According to r²SCAN, Fe2C2N3H3F5 [C2/c] has an E_f of -1.21 eV atom⁻¹.

According to r²SCAN, Sr2AlNbO6 [Fm-3m] (at 300 K) has a cubic-to-harmonic force ratio in percent at classical thermal displacements of 12, a 100 × τ_4ph⁻¹/τ_total⁻¹ for heat-carrying modes of 18 and a percentage of κ_lat carried by phonon coherences of 8.

At the r²SCAN level, ZrAsO4 [Cm] (remark: signs depend on the cell's orientation) shows a piezoelectric stress constant (e31) of 0.15 C m⁻², a piezoelectric stress constant (e32) of -0.36 C m⁻², a piezoelectric stress constant (e33) of -0.10 C m⁻² and a piezoelectric stress constant (e35) of 0.15 C m⁻².

According to r²SCAN, cadmium mercury tetrathiocyanate [I-4] (remark: without LO-TO splitting) has an ω_max(Γ) of 2202 1/cm. In the lab, it shows a highest zone-centre phonon of 2120 cm⁻¹ (FTIR absorption).